Simulation summary

CaF2 (space group Fm-3m) by DFT-PBE → calculated smallest direct gap 7.671 eV [experiment: smallest direct gap 11.7 eV (fluorite, single crystal, Γ15-Γ1 interband transition, above exciton peak, reflection spectra)]
beta-tridymite SiO2 (space group P63/mmc) by LAK → calculated smallest direct gap 5.593 eV [experiment: SiO2 (P42/mnm): optical gap 8.75 eV (single crystal, 290 K, optical absorption threshold)]
BiInSe3, isolated sheet by DFT-HSE06 → calculated smallest direct gap 2.153 eV
K4PbI6 (space group Pbam) by DFT-PBEsol → calculated smallest direct gap 3.069 eV
Cd2SSe (space group R3m), at p = 3 GPa by DFT-PBEsol → calculated smallest direct gap 0.589 eV
spinel Hf3N4 by DFT-PBE → calculated smallest direct gap 1.210 eV [experiment: Hf3N4 (I-43d): band gap 2.05 eV (soft X-ray absorption and emission spectroscopy)]
Ge5Si3 (space group P3m1) by DFT (LDA) → calculated smallest direct gap 0.349 eV
InGaPAs (space group Pmm2), ε_biax = -1.5% in the (001) plane by DFT-HSE06 → calculated smallest direct gap 0.945 eV
matlockite-type SrFCl by PBE0@PBE → calculated smallest direct gap 8.123 eV
Hf3TiO8 (space group P2/m), at p = 1.5 GPa by GLLB-SC → calculated smallest direct gap 4.555 eV
TiSi2O6 (space group C2), +0.75% biaxial strain in the (001) plane by DFT-r2SCAN → calculated smallest direct gap 4.606 eV
TlAlF4 (space group I4/mcm) by DFT-PBEsol → calculated smallest direct gap 4.123 eV
Si3GeSn2 (space group I-4m2), at p = 1 GPa by GW (G0W0 from PBE) → calculated smallest direct gap 0.775 eV
LaLuTa2O8 (space group P2) by mBJ → calculated smallest direct gap 5.162 eV
InGaP2 (space group P3m1) by DFT-HSE06 → calculated smallest direct gap 1.359 eV [experiment: InGaP2 (alloy, F-43m): band gap 1.9 eV (295 K)]
PbSn2C3 (space group P3m1), -1% uniaxial strain along [0001] by PBE+D3 → calculated smallest direct gap 0.835 eV
trigonal Te (space group P3221), at 1.5 GPa by r²SCAN+D3(BJ) (remark: doubtful: the gap is so narrow that the bands may be crossed or inverted) → calculated smallest direct gap 0.152 eV [experiment: Te (P3121) at ambient pressure: band gap 0.33 eV (298 K)]
ZrTiO4 (space group Pmma), -1.5% biaxial strain in the (001) plane by DFT-HSE06 → calculated smallest direct gap 3.861 eV [experiment: unstrained ZrTiO4 (alloy, Pbcn): band gap 3.65 eV (diffuse reflectance at room temperature)]
Sr3HfTi2O9 (space group P4/mmm), ε_biax = -0.8% in the (110) plane by DFT-HSE06 → calculated smallest direct gap 3.626 eV
alpha-GeTe (space group R3m), -0.5% biaxial strain in the (11-20) plane by DFT-PBE → calculated smallest direct gap 0.805 eV
Mo2SSe3 (space group P3m1), ε_biax = -1.5% in the (0001) plane by DFT-PBE → calculated smallest direct gap 1.363 eV
YSiGeNbS8 (space group I-4m2) by DFT-HSE06 → calculated smallest direct gap 1.738 eV
B2AsSb (space group P-4m2), +2% biaxial strain in the (001) plane, other dimensions held by DFT-HSE06 → calculated smallest direct gap 1.480 eV
Li3NbS4 (space group P-43m), ε_biax = +2.25% in the (001) plane by GW (G0W0 from PBE) → calculated smallest direct gap 5.399 eV